First-principles data

According to PBEsol+DMFT, TiCo4Pt intermetallic in F-43m (-1% biaxial strain in the (111) plane) has a largest long-lived d-shell local moment in the paramagnetic state of 0.638 μB, a maximum equal-time d-shell moment of 1.609 μB and a QP mass enhancement of 1.916.
At the PBEsol level, the lithium magnesium tin telluride Li2MgSnTe4 in I-4 shows a directionally averaged hole effective mass (harmonic mean) of 0.390 mₑ, a shear modulus (VRH average) of 8.83 GPa, an E_Hill of 23.72 GPa, an elastic tensor component C11 of 31.40 GPa and an elastic tensor component C12 of 20.06 GPa.
At the PET-OMat-S (machine-learned potential) level, TaCr6Ge6 in P6/mmm (remark: without LO-TO splitting) shows an ω_max(Γ) of 349 1/cm.
At the r²SCAN+D3(BJ) level, NaSbS2 (sodium antimony disulfide) in C2/m shows a theoretical lowest direct bandgap of 0.547 eV. Experiment gives NaSbS2 (alloy, Fm-3m) a smallest direct gap of 2.0 eV (film, optical absorption).
At the r2SCAN level, Ca3CdS4 in Pmmm shows a ΔEf of -2.01 eV per atom.
According to PET-OMat-S (machine-learned potential), Hg4Se2STe in I-42m has a ΔEf of -0.16 eV per atom.
At the PBEsol level, WTeO6 in Cmmm (+1.6% biaxial strain in the (100) plane) shows an E(ε) − E(0) of 10.14 meV atom⁻¹ and an average in-plane stress (σxx + σyy)/2 (tensile > 0) of 6.937 GPa.
According to HSE12s, the zirconium iron nitride Zr2FeN in P63/mmc has a net spin moment of 0.33 μB/atom.
At the HSE06 level, Sn2GeZnS4 in Pm shows an average electron effective mass of 0.65 mₑ.
According to SCAN+rVV10, Pb4CdSeTe4 in I4/mmm has a directionally averaged hole effective mass (harmonic mean) of 0.128 mₑ.
According to r2SCAN, Ag2Cu4Pt intermetallic in Imm2 (+2.4% uniaxial strain along [100]) has an average volume per atom of 13.8 Å3/atom.
According to PET-OMAD-S+D3(BJ) (machine-learned potential), SrGa2P2 in P63/mmc has an elastic tensor component C44 of 51.91 GPa, a VRH Poisson's ratio of 0.213, a longitudinal sound speed in the polycrystalline material of 5.503 km/s, an aggregate shear-wave velocity VS of 3.321 km/s and a Debye temperature from elastic constants of 395.9 K.